Ga₂HgSiAs₄ (I-4, no. 82)
functional: r²SCAN
shear modulus of elasticity: 40 GPa
Young's modulus: 101 GPa

MgLuLi₄P₃ (R3m, no. 160)
functional: HSE06 with spin-orbit coupling where it matters, over all directions
conduction-band effective mass: 0.46 mₑ

Tl8CaO5 (R-3m), carriers: both
functional: HSE06
assured Nv*K* for holes (HSE06): 5.6
smallest HSE06 direct gap between the top two valence bands near the band edge: 0.16 eV
average effective mass of the heavier carrier (HSE06): 0.97 mₑ

GeSeS (Pmmn, no. 59)
functional: r2SCAN+D4 with independent particles and HSE06's gap
spread of the absorption onset energy E_onset between polarisations: 0.92 eV
maximum theoretical power conversion efficiency (PCE) of a solar absorber layer 500 nm thick: 15.3 %
independent-particle electronic dielectric constant: 6.51
α(589 nm): 1.17 per μm

BeOsSi (Fdd2, no. 43)
functional: r²SCAN
shear modulus of elasticity: 169 GPa
Young's modulus: 416 GPa

Re₂PS₄I₂ (P-1, no. 2)
functional: vdW-DF-cx
formation energy per atom: -0.4 eV/atom

Mo₂TiC₃ (P6₃/mmc, no. 194)
functional: GGA-PBEsol
e-ph-limited resistivity at 300 K, minimised over current direction: 20.79 micro-ohm cm
ρ_max/ρ_min over crystal directions: 1.40
Ziman resistivity ρe-ph at T = 77 K: 1.13 micro-ohm cm
temperature coefficient of the phonon-limited resistivity at 300 K: 0.507 % per K
τ_Drude(300 K): 22.6 fs
plasma frequency (PBEsol): 3.07 eV

SrSiTeO6 (P312)
functional: r²SCAN
mass per unit volume: 4.89 g/cm3
energy relative to the most stable decomposition products: 7 meV atom⁻¹
cohesive energy (E_coh): 5.16 eV/atom

As₄S₄ (tetraarsenic tetrasulfide) (P2₁/c, no. 14)
functional: HSE06+D3
theoretical Eg: 2.4 eV
expt.: band gap = 2.4 eV (single crystal, photoconductivity threshold)

(11-20) Mo₄N₃H surface (P6₃/mmc, no. 194)
functional: GGA-PBEsol
E_surf: 2.2 J/m2

Ge₃O₃N₂ (Cmc2₁, no. 36)
functional: HSE06
theoretical Eg: 4.3 eV

Nb₃RbO₈ (P2₁/m, no. 11)
functional: HSE06
net magnetization: 0.0 Bohr magnetons per atom